Calculated properties

| crystal | space group | system | functional | calculated band gap [eV] | expt. |
|---|---|---|---|---|---|
| Na2H2Te | C2/c | - | GW (G0W0 from r²SCAN) | 4.70 | - |
| Nb2MnPd9 | P4/mmm | - | PBEsol+SOC | 0.00 | - |
| La3Cu2Cd4 | C2/m | - | r²SCAN+SOC | 0.00 | - |
| chalcopyrite cadmium tin arsenide | I-42d | +2% uniaxial strain along [100], other dimensions held | DFT (PBEsol) | 0.00 | unstrained CdSnAs2 (I-42d): band gap = 0.26 eV |